V3W5 (Im-3m) by r2SCAN meta-GGA (remark: without LO-TO splitting) => highest Γ-point phonon frequency 304 cm-1
Ag2BaSi2 (I4/mmm, No. 139) by HISS => average DOS within approximately ±0.2 eV of the Fermi level 0.305 states/eV per atom
AlIn2N5Sc2 (R-3m, No. 166), at 1.5 GPa by r2SCAN meta-GGA => a-axis lattice constant 3.175 Å, c-axis lattice parameter 38.58 Å, volumetric mass density 6.160 g/cc, nearest-neighbor distance averaged over all atoms 2.222 Å, minimum first-shell distance around In 2.289 Å, longest In bond length in the first coordination shell 2.293 Å
Ni2P2Sm (Fmmm, No. 69), +1% biaxial strain in the (001) plane by DFT (PBEsol) => a-axis lattice constant 5.523 Å, cell length b 5.530 Å, c-axis lattice parameter 9.315 Å, volumetric mass density 7.696 g/cc, nearest-neighbor distance averaged over all atoms 2.415 Å, minimum first-shell distance around Ni 2.268 Å
Co2YZn3 (Cmmm, No. 65) by DFT (PBEsol) => average DOS within approximately ±0.2 eV of the Fermi level 0.762 states/eV per atom, spin polarisation of the electronic states near the Fermi level -30.08 %, largest local magnetic moment (spin contribution) 0.977 μ_B
aluminum orthovanadate (F-43m, No. 216) by DFT-LDA => E_f -2.80 eV per atom
Mo3O12W (P1, No. 1), -3% biaxial strain in the (001) plane by PET-OMAD-S (machine-learned potential) => atomic volume 12.9 Å^3/atom
Ag3S2Se2V (Cmm2, No. 35) by DFT (PBEsol) => E_f -0.35 eV per atom
S4TeZr (P2/m, No. 10) by HSE06+D3(BJ) => calculated energy gap 1.30 eV
Al2As6GaIn3 (Pmm2, No. 25) by DFT (PBEsol) => calculated smallest direct gap 0.355 eV
titanium monosulphide (Cmcm, No. 63) by r2SCAN meta-GGA => calculated energy gap 0.00 eV
Ga2NSb (Pmc21), -2.4% uniaxial strain along [100] by HISS => atomic volume 18.1 Å^3/atom
Cu10SnGe (C2/m), at 1.5 GPa by HISS => atomic volume 12.8 Å^3/atom
CrMo2Si (Ama2, No. 40) by DFT (PBEsol) => average DOS within approximately ±0.4 eV of the Fermi level 0.580 states/eV per atom, Voigt–Reuss–Hill shear modulus 141.1 GPa, E_VRH 359.4 GPa, highest Gamma-point phonon wavenumber of the calculated cell 386.6 cm-1, formation energy referenced to the Pm-3n phases of Mo3Si and Cr3Si 49.34 meV atom⁻¹, ν (Hill average) 0.274
zirconium monotelluride (P4/nmm, No. 129) by vdW-DF3-opt1 => atomic volume 24.5 Å^3/atom [experimental value: ZrTe (P-6m2): volume = 23.68 Å³/atom (diffraction)]
AlIn3P4 (R3m, No. 160), +0.75% shear strain between [11-20] and [0001] by DFT (PBEsol) (remark: without LO-TO splitting) => highest Γ-point phonon frequency 429 cm-1
CuHgNaS4Sn (I-4, No. 82) by AM05 => E_f -0.43 eV per atom
SrCa3Mg2Se6 (C2) by DFT (PBEsol) => mh* (harmonic average over directions) 0.382 m0, Voigt–Reuss–Hill shear modulus 33.11 GPa, E_VRH 82.35 GPa, highest Gamma-point phonon wavenumber of the calculated cell 262.0 cm-1, ν (Hill average) 0.243, longitudinal acoustic velocity (polycrystalline average) 4.855 km s⁻¹
GaO8V2Y (I-4, No. 82) by r2SCAN meta-GGA => mh* (harmonic average over directions) 1.828 m0
FH3K2Mg (Immm, No. 71), at 4.5 GPa by DD-PBE0 => calculated energy gap 6.57 eV
Li7P (Fm-3m, No. 225) by HSE06 hybrid DFT (remark: doubtful: it includes the strain energy of another functional's geometry) => E_f -0.12 eV per atom
PbO (Imm2) by PBEsol on HSE06 bands + SOC => spherically averaged electron mobility μn (300 K) 73.16 cm2/V·s, 300 K electron mobility averaged within the strain plane 80.85 cm2/V·s, out-of-plane component of the electron mobility μn under in-plane strain (300 K) 57.76 cm2/V·s [experimental value: PbO (tetragonal, P4/nmm): electron mobility = 100 cm²/(V s) (Hall mobility)]
Al2InP3 (Imm2, No. 44), at 4 GPa by GFN1-xTB (tight binding) => atomic volume 21.8 Å^3/atom
Pb4MgS5 (R-3m), at 2 GPa by DFT (PBEsol) => atomic volume 23.3 Å^3/atom